Calculated properties

crystal, symmetry, case, method, remark, result, experiment
GaAl₇P₂As₆, #6, -, GLLB-SC, -, calculated band gap Eg 2.47 eV, -
La₃SnC₂, #139, -, MACE-MPA-0 (machine-learned potential), -, bulk modulus K 62 GPa, -
FeCo₂Ni₂, #160, (0001)-plane biaxial strain: -0.75%, PBEsol, -, (0001) out-of-plane strain 0.346 %, -
WInO4, P-3m1, -1% biaxial strain in the (10-10) plane, r2SCAN+rVV10, -, calculated band gap Eg 4.24 eV, -
Cd2MgSSe2, P-3m1, -, PBEsol, -, bulk modulus K 73 GPa, -
CdSnSb₂, #25, -, r²SCAN, -, atomic volume 35.0 A^3/atom, -
CaZnCdTeO6, R3, -, r²SCAN, -, threshold energy for strong absorption (10 per micrometer) 4.012 eV; R at 589 nm 11.44 %; optical constant n at 589 nm 2.022; 589 nm extinction coefficient 0.000; optical constant n at 193 nm 2.197; 193 nm extinction coefficient 0.426, -
SnSe, -, sheet, LDA, -, calculated minimum direct band gap 0.644 eV, -
As₂SO₂, #1, "P1 chemical order, 56% hetero-pairs", G0W0+BSE, -, binding energy E_bind of the lowest momentum-direct exciton 0.863 eV; excitation energy of the lowest-lying bright excitonic state 4.083 eV; RI at 589 nm (incl. excitons) 2.098, -
Mg₂SnSiN₄, #82, (001)-plane biaxial strain: -4.5%, r²SCAN, -, unit-cell parameter a 4.490 Å; unit cell dimension c 9.297 Å; ρ 4.455 g/cc; mean distance to the closest neighbouring atom 1.863 Å; minimum first-shell distance around Mg 2.041 Å; longest Mg bond length in the first coordination shell 2.060 Å, -
HfCo₅, #216, -, mBEEF, -, atomic volume 12.4 A^3/atom, -
Sn₃InN₂, #194, at 16 GPa, PBEsol, -, N(E) within ~0.4 eV of EF 0.257 states/eV per atom, -
USbTe, I4/mmm, -, LDA, -, net spin moment 0.78 μB/atom, "USbTe (P4/nmm): saturation moment per atom 0.6433 μB (2 K, vibrating-sample magnetometry)"
NiAg₂Cu₂Ir₂, #1, "Cm chemical order, 46% hetero-pairs", HSE12s, doubtful: it includes the strain energy of another functional's geometry, energy relative to the Cm ordering with 82% unlike pairs -122.0 meV/atom, -
Sc₆ZrSnO₂, #8, -, LDA, -, N(E) within ~0.2 eV of EF 1.057 states/eV per atom, -
NiCu₄Al₂, #166, uniaxially strained by +1.6% along [112̄0], r²SCAN, -, unit cell dimension c 42.10 Å; ρ 7.099 g/cc; mean distance to the closest neighbouring atom 2.497 Å; minimum first-shell distance around Al 2.469 Å; longest Al bond length in the first coordination shell 2.691 Å; average strain perpendicular to the loading direction -0.572 %, -
TiRuNi₃Al₃, #38, uniaxially strained by +1.6% along [100], SevenNet-l3i5 (machine-learned potential), -, E_strained − E_unstrained 1.205 meV/atom; stress along the uniaxial loading direction (positive for tension) 1.966 GPa, -
W₅RuNi₂, #115, -, PBEsol, -, atomic volume 14.1 A^3/atom, -
Na3Ba3Sb2Bi, P-62m, -, r²SCAN, -, atomic volume 36.2 A^3/atom, -
Ca₂SnI₆, #166, -, rev-vdW-DF2, -, atomic volume 40.3 A^3/atom, -
VPt₄Ge₃, #139, -, PET-OMat-S (machine-learned potential), -, formation energy -0.21 eV atom⁻¹, -
CaIn₂O₄, #139, -, SCAN, doubtful: it includes the strain energy of another functional's geometry, formation energy -2.08 eV atom⁻¹, -
Ti₅Pt, #12, using the V₅Pt cell parameters, PBEsol, -, N(E) within ~0.2 eV of EF 1.477 states/eV per atom; Voigt–Reuss–Hill shear modulus 39.26 GPa; VRH-averaged elastic modulus E 112.2 GPa; isotropic Poisson ratio (VRH) 0.428; longitudinal sound velocity vl (polycrystalline) 5.861 km/s; polycrystalline shear wave velocity 2.075 km/s, -
Sc2ZnSb4, P-4m2, +1.6% biaxial strain in the (001) plane, HSE06, -, calculated band gap Eg 0.00 eV, -